Crystal, Symmetry, System, measured, Functional, Remark, Result
Y₈P₃S₄, C2/m, -, -, DFT-HSE06, -, DOS within ~0.4 eV of E_F 0.310 states/eV per atom
UO₂Cl₂, R3̄m, -, -, rVV10, doubtful, conduction-band effective mass 8.93 m_0
La₂CrGa₆ (110) surface, Fm3̄m, 6.3 Å film, -, DFT-r2SCAN, not the ground state, DOS within ~0.2 eV of E_F 0.468 states/eV per atom; electron spin polarization in an energy window around E_F 9.78 %; largest local magnetic moment (spin contribution) 3.822 μB
Ni₂Se₃ (101̄1) surface, R3̄c, 5.0 Å film, -, DFT-PBEsol, -, γ_surf 0.59 J m-2
MgSc₃In (001) surface, Cmcm, 4.6 Å film, -, DFT-PBEsol, -, γ_surf 1.21 J m-2
InSb₃S₂Te₄, P1, -, -, HISS, -, calculated minimum vertical band gap 1.160 eV; harmonic average of the effective mass of holes over crystal directions 0.277 m_0
NbAsSe₅, -, "Ta incorporated on the Nb sublattice in a sheet, 1 in 4", -, r2SCAN+rVV10, "doubtful: the k-mesh, or the interpolation on it, may be too coarse", E_vac − E_F 4.85 eV
AgCd₂TlS₄, I4̄2m, "Te incorporated on the S sublattice, 1 in 16", -, DD-PBE0, -, calculated occupied-unoccupied gap 0.939 eV
Hf₂Co₆B (111) surface, Fm3̄m, 4.3 Å film, -, DFT-r2SCAN, -, γ_surf 2.48 J m-2
KInIBr₂, P1, -, -, r2SCAN+D3(BJ), -, E_f -1.42 eV atom⁻¹
Ti2Ta4Nb, P-1, "neutral Ta-on-Ti antisite, 35-atom cell, from the pure elements", -, PET-MAD-S 1.6 (machine-learned potential), -, defect formation energy -0.06 eV
CePdSb (112̄0) surface, P6₃/mmc, 4.6 Å film, -, DFT-PBEsol, -, mean distance to the closest neighbouring atom 2.744 Å; distance between the top and bottom atomic planes of the slab 2.927 Å; smallest interatomic separation 2.700 Å
V₅Sn (100) surface, Cmmm, 8.7 Å film, -, DFT-r2SCAN, -, mean distance to the closest neighbouring atom 2.562 Å; distance between the top and bottom atomic planes of the slab 7.034 Å; smallest interatomic separation 2.504 Å
AgAlTe₂ (110) surface, Pmn2₁, 7.9 Å film, -, DFT-HSE06, -, mean distance to the closest neighbouring atom 2.585 Å; distance between the top and bottom atomic planes of the slab 6.686 Å; smallest interatomic separation 2.511 Å
Bi₂Te₃, Cm, -, "Bi2Te3 (alpha, rhombohedral tetradymite, R-3m): bulk modulus = 32.5 GPa", rVV10, -, bulk modulus B 31 GPa
HfNi₂Si₂ (100) surface, P4/nmm, 3.7 Å film, -, DFT-PBEsol, -, calculated band gap E_g 0.00 eV